First-principles data

Sc2Se2Te (space group No. 160), -1.5% biaxial strain in the (0001) plane by LDA -> lowest optical phonon at the zone centre (negative if imaginary) 66.22 cm⁻¹
GaAlN2 (space group R-3m), at 3 GPa by PBEsol -> lowest optical phonon at the zone centre (negative if imaginary) 202.0 cm⁻¹, mean electronic relative permittivity 6.245, long-wavelength refractive index (mean over directions) 2.499, birefringence (extraordinary less ordinary index) 0.012 [lab value: Al0.5Ga0.5N (alloy, P63mc): electronic permittivity = 4.4 (film, in the basal plane, infrared ellipsometry)]
InGaSe2, 2D sheet by PET-OMat-S (machine-learned potential) -> lowest optical phonon at the zone centre (negative if imaginary) 41.43 cm⁻¹
Ba2AuSbTe4 (space group Pmmm) by PET-OMAD-S (machine-learned potential) -> lowest optical phonon at the zone centre (negative if imaginary) -88.90 cm⁻¹
WSiC2 (space group No. 156) by PET-MAD-S 1.6 (machine-learned potential) -> lowest optical phonon at the zone centre (negative if imaginary) 55.78 cm⁻¹
Mg4Sn3SiN8 (space group No. 156) by PBE -> lowest optical phonon at the zone centre (negative if imaginary) 98.28 cm⁻¹
NbMo2 (space group No. 164) by PET-OMat-S (machine-learned potential) -> lowest optical phonon at the zone centre (negative if imaginary) 197.0 cm⁻¹
CsCa2Nb3O10 (space group No. 123) by r2SCAN -> lowest optical phonon at the zone centre (negative if imaginary) -129.1 cm⁻¹
Hf3ZrS5Se3 (space group No. 8) by PET-OMat-S+D3(BJ) (machine-learned potential) -> lowest optical phonon at the zone centre (negative if imaginary) 26.85 cm⁻¹
Hg2SSe (space group No. 156), +1% uniaxial strain along [0001] by r2SCAN -> lowest optical phonon at the zone centre (negative if imaginary) 19.56 cm⁻¹
In2AuSb (space group No. 216) by MACE-MPA-0 (machine-learned potential) -> lowest optical phonon at the zone centre (negative if imaginary) 33.53 cm⁻¹
Sr2SnTiO6 (space group No. 87) by PBE -> lowest optical phonon at the zone centre (negative if imaginary) -46.93 cm⁻¹, mean electronic relative permittivity 4.999, long-wavelength refractive index (mean over directions) 2.236, birefringence (extraordinary less ordinary index) 0.018
B2NP (space group No. 187) by rVV10 -> lowest optical phonon at the zone centre (negative if imaginary) -177.8 cm⁻¹
BaSrSn2S6 (space group No. 44) by PBEsol -> lowest optical phonon at the zone centre (negative if imaginary) -86.13 cm⁻¹
CdSnSeTe (space group No. 25) by LDA -> lowest optical phonon at the zone centre (negative if imaginary) 42.50 cm⁻¹
Ga4TeSeS2 (space group No. 156) by LDA -> lowest optical phonon at the zone centre (negative if imaginary) 15.20 cm⁻¹
PtCu3 (space group No. 221) by PBEsol -> lowest optical phonon at the zone centre (negative if imaginary) 143.9 cm⁻¹
InGa2P2As (space group No. 156) by PET-OMat-S (machine-learned potential) -> lowest optical phonon at the zone centre (negative if imaginary) 50.60 cm⁻¹
SnO, 2D sheet by PBE+D3(BJ) -> lowest optical phonon at the zone centre (negative if imaginary) 94.85 cm⁻¹
Cr4GaTlC2 (space group No. 187) by PET-OMat-S (machine-learned potential) -> lowest optical phonon at the zone centre (negative if imaginary) 52.51 cm⁻¹
GeBi2Te4, 2D sheet, -1% biaxial strain in its plane by PBEsol -> lowest optical phonon at the zone centre (negative if imaginary) 31.92 cm⁻¹
ZnTiIr2 (space group No. 225) by PET-OMAD-S (machine-learned potential) -> lowest optical phonon at the zone centre (negative if imaginary) 165.5 cm⁻¹
4H-Ge, +0.75% biaxial strain in the (0001) plane by CHGNet 0.3.0 (machine-learned potential) -> lowest optical phonon at the zone centre (negative if imaginary) 21.54 cm⁻¹
HfTaZrN3 (space group No. 156) by PET-OMat-S (machine-learned potential) -> lowest optical phonon at the zone centre (negative if imaginary) 99.50 cm⁻¹